DFT results

| compound | space group | case | method | result | experiment |
|---|---|---|---|---|---|
| aluminium vanadate | F-43m | (001) in-plane biaxial strain of +1% | HSE06 hybrid DFT | calculated minimum direct band gap 5.256 eV; E(ε) − E(0) 1.021 meV atom⁻¹; direction-averaged in-plane stress σip (positive for tension) 0.790 GPa | - |
| indium rhodium nickel carbide (InRh2NiC) | P4/mmm | - | HISS | elastic stiffness constant C33 336.3 GPa; elastic stiffness constant C44 47.50 GPa; ν (Hill average) 0.348; polycrystalline longitudinal elastic wave velocity vl 5.833 km/s; polycrystalline shear wave velocity 2.819 km/s; θD from elastic constants 405.6 K | - |
| pyrite-type TiO2 | Pa-3 | - | rigid-ion Morse (force field) | mean atomic volume 9.9 A^3/atom | TiO2 (P42/mnm): volume = 10.38 Å³/atom (diffraction) |
| zirconium gallium oxide (Zr2GaO) | Cm | - | HSE06 hybrid DFT | calculated energy band gap 0.00 eV | - |
| Zr3NbV4Ge4 | I4mm | - | r2SCAN meta-GGA | electronic density of states near the Fermi level (within about 0.4 eV) 0.463 states/eV per atom | - |
| AlB4P4Sb | I-4 | - | r2SCAN meta-GGA | bulk modulus 134 GPa | - |
| Li2RbPS4 | I-42m | - | GGA-PBEsol | harmonic mean of the directional hole effective masses 1.951 m₀; Hill shear modulus 15.32 GPa; E_Hill 39.38 GPa; elastic stiffness constant C11 56.30 GPa; elastic stiffness constant C12 29.97 GPa | - |
| Bi1 F12 Mg1 Sb1 | P1 | (001) biaxial strain, ε∥ = +3%, ε⊥ = 0 | HSE12 | calculated minimum direct band gap 5.617 eV | - |
| Sr2Ag2NiO2Se2 | I4/mmm | - | HSE06 hybrid DFT | largest on-site spin moment 0.002 Bohr magnetons | - |
| barium zirconium titanium sulfide (Ba2ZrTiS6) | Fm-3m | - | HSE06 hybrid DFT | calculated energy band gap 0.74 eV | - |
| Pb4 S1 Se2 Te1 | R3m | (11-20) in-plane biaxial strain of +3% | GFN1-xTB (tight binding) | mean atomic volume 27.1 A^3/atom | - |
| As2 In5 Sb3 | Imm2 | (001) in-plane biaxial strain of -1.5% | r²SCAN+D4 | mean atomic volume 31.6 A^3/atom | - |